First-principles data

Within PBEsol, OsRuP4 in P2/m is found to have a cell volume per atom of 14.4 A^3/atom. Within mBEEF, PtNi2B in Cmcm is found to have a cell volume per atom of 10.2 A^3/atom. Within PET-OMat-S (machine-learned potential), Mg2Co3Ga in P63/mmc is found to have a cell volume per atom of 14.0 A^3/atom. In3Te in Pnma was studied in PET-OMat-S (machine-learned potential), where its cell volume per atom equals 29.9 A^3/atom. Within PBEsol, YCoNi3Sn6 in Cm is found to have a cell volume per atom of 18.8 A^3/atom. Within vdW-DF3-opt1, Sn2GeBr6 in P-31m is found to have a cell volume per atom of 31.8 A^3/atom. Within PBEsol, Nb8B3C in C2/m is found to have a cell volume per atom of 14.3 A^3/atom. Within PBEsol, CoPd2NiGe8 in C2 is found to have a cell volume per atom of 15.7 A^3/atom. Within PBEsol, Ca6SSe3Te2 in C2/m is found to have a cell volume per atom of 26.7 A^3/atom. Within PBEsol, RhSnPb in Ima2 is found to have a cell volume per atom of 20.5 A^3/atom. Within r2SCAN, Pd5S2 in C2/c is found to have a cell volume per atom of 15.2 A^3/atom. Within PET-OMAD-S (machine-learned potential), Hf2Al in P63/mmc is found to have a cell volume per atom of 19.4 A^3/atom. SiTeS in C2 was studied in rev-vdW-DF2, where its cell volume per atom equals 29.9 A^3/atom. Within r2SCAN, BaSrRhO3 in C2/m is found to have a cell volume per atom of 16.1 A^3/atom. Within r2SCAN, Be3HgS4 in P-43m is found to have a cell volume per atom of 17.1 A^3/atom. Within HSE06, NaO in P63/mmc is found to have a cell volume per atom of 12.4 A^3/atom. When NaO (P-62m) is measured, the volume is 12.40 Å³/atom (diffraction). Within r2SCAN, LuHOSe in P21/m is found to have a cell volume per atom of 15.9 A^3/atom. Within rev-vdW-DF2, P2S3 in Pnma is found to have a cell volume per atom of 20.0 A^3/atom. Within PET-MAD-S 1.6 (machine-learned potential), Li2AgAsSe2S2 in Fmm2 is found to have a cell volume per atom of 22.4 A^3/atom. Within PET-MAD-S 1.6+D3(BJ) (machine-learned potential), NaSr2O6At in Fm-3m is found to have a cell volume per atom of 14.1 A^3/atom. In3SnBi in C2/m was studied in PBEsol, where its cell volume per atom equals 27.1 A^3/atom. Sc4InGaN2 in P-6m2 was studied in r2SCAN, where its cell volume per atom equals 16.4 A^3/atom. Within LDA, Mg6Bi2N in Fm-3m is found to have a cell volume per atom of 19.9 A^3/atom. Mn3IrSi in P213 was studied in PBEsol, where its cell volume per atom equals 12.2 A^3/atom.